rhombohedral InSnBr$_{3}$ [No. 148] was studied in optB86b-vdW, where its ρ equals 4.57 g cm⁻³.
triclinic Ca$_{2}$VN$_{3}$ [No. 2] was studied in r2SCAN+rVV10, where its calculated VBM–CBM gap equals 1.61 eV.
Within r2SCAN+rVV10, trigonal Rb$_{2}$Tl$_{3}$InCr$_{6}$O$_{24}$ [No. 147] is found to have a V/N of 15.4 Å³ per atom.
trigonal NaGeSbTe$_{3}$ [No. 156] was studied in r2SCAN+rVV10, where its ε(0) equals 118.2.
cubic Ca$_{3}$Bi$_{2}$Si$_{3}$O$_{12}$ [No. 230] was studied in hybrid DFT (HSE06), where its calculated minimum direct energy gap equals 4.54 eV and its calculated energy gap including spin-orbit interaction equals 3.98 eV.
Within r2SCAN+rVV10, HgPb5Bi2 [Pmmm] is found to have a magnetic moment of 0.00 Bohr magnetons per atom.
Within PBEsol, on the structure from r2SCAN, trigonal ZrV$_{2}$O$_{6}$Br$_{2}$ [No. 164] is found to have a clamped-ion dielectric permittivity within GGA-PBEsol of 4.58.
orthorhombic Ag$_{2}$Te$_{3}$ [No. 18] was studied in DFT (r2SCAN), where its optical dielectric constant equals 17.01.
Within DFT (r2SCAN), MnOs [Pm-3m] is found to have a formation enthalpy of -0.05 eV atom⁻¹.
Within G0W0@r2SCAN, rhombohedral magnesium dihydride [No. 146] is found to have a smallest direct energy gap from single-shot GW with r²SCAN orbitals and eigenvalues of 6.86 eV and a direct QP gap minus fundamental QP gap (G_0W_0 from r2SCAN) of 0.29 eV.
tetragonal SrPb$_{3}$Ti$_{4}$O$_{12}$ [No. 107] (temperature: 300, bands: hse06, carriers: holes, doping: 19) was studied in strained cells' levels (r2SCAN, without spin-orbit coupling), where its deformation potential constant for holes equals 2.2 eV.
KNbS2 [P63/mmc] was studied in DFT (r2SCAN), where its ρ equals 4.04 g cm⁻³, its decomposition energy (negative if stable) equals -5 meV per atom and its cohesive energy (E$_{coh}$) equals 4.69 eV atom⁻¹.
rhombohedral NaTeO$_{3}$ [No. 146] was studied in hybrid DFT (HSE06), where its calculated minimum direct energy gap equals 2.49 eV.
Within r2SCAN+rVV10, LiSbS2 [Fdd2] is found to have a formation enthalpy of -0.78 eV atom⁻¹.
Within DFT (r2SCAN), hexagonal YCo$_{5}$ [No. 191] is found to have a largest atom-resolved magnetic moment of 1.86 μ_B, a magnetisation μ$_{0M}$ of 1.12 T, an abs((N_↑ − N_↓)/(N_↑ + N_↓)) at E$_{F}$ of 79 % and an energy gain of the FM state over the most stable alternative spin configuration of 72 meV per magnetic atom. Measurements on it find an ordered moment of 1.48 μB (for Co, 290 K, neutron powder diffraction) and a saturation magnetisation of 1.11 T (298 K).
tetragonal V$_{2}$Pd$_{2}$Ga [No. 139] was studied in DFT (PBE), where its magnetic moment equals 0.00 Bohr magnetons per atom.
Within hybrid DFT (HSE06), LaGeSbO6 [P312] is found to have a calculated VBM–CBM gap of 5.61 eV.
tetragonal Zr$_{2}$TcIn [No. 123] was studied in DFT (r2SCAN), where its ħω_p (r²SCAN) equals 2.58 eV, its r2SCAN resistivity of a square wire of width 8 nm at 300 K equals 64.5 μΩ cm, its phonon contribution to the resistivity at 77 K (Ziman formula, r2SCAN meta-GGA) equals 5.15 μΩ cm, its r2SCAN phonon-limited TCR at 300 K equals 0.361 % per K, its r2SCAN Drude scattering time τ at 300 K equals 22.6 fs and its ratio of the largest to the smallest principal resistivity calculated with r2SCAN equals 1.13.
CaCu2S2 [P-3m1] was studied in full matrix elements in PBEsol, on HSE06's bands, where its electron mobility calculated with full electron–phonon matrix elements equals 310 cm²/(V s).
orthorhombic Ba$_{2}$BiVO$_{6}$ [No. 36] was studied in DFT (r2SCAN), where its hydrostatic piezoelectric strain constant equals 5.4 pC/N, its lowest principal piezoelectric d coefficient (E ∥ polar axis) equals 0.5 pC/N, its largest shear piezoelectric strain constant equals 13.7 pC/N and its maximum thickness-shear electromechanical coupling coefficient k² equals 3.6 %.
Within r2SCAN+rVV10, an upper bound, tetragonal Ag$_{2}$InS$_{2}$I [No. 119] is found to have a ferroelectric switching barrier of 0.0 meV per atom.
Within DFT (r2SCAN), tetragonal MgVFe$_{4}$Si$_{2}$ [No. 123] is found to have a ρ of 6.70 g cm⁻³, a decomposition energy (negative if stable) of 137 meV per atom, a cohesive energy (E$_{coh}$) of 4.44 eV atom⁻¹ and an electronic density of states at the Fermi level N(E$_{F}$) of 0.58 per eV per atom.
marcasite-type iron diselenide [No. 58] was studied in r2SCAN+rVV10, where its ρ equals 7.28 g cm⁻³ and its cohesive energy (E$_{coh}$) equals 3.78 eV atom⁻¹. As measured, it has a density of 7.134 g/cm³ (ferroselite, 298 K, X-ray cell volume).
Within r2SCAN+rVV10, for the best-conducting or the mean polarisation, rhombohedral Cs$_{2}$Ag$_{3}$BH$_{4}$ [No. 160] is found to have a lowest plasmon energy (best-conducting or mean polarization) of 1.11 eV.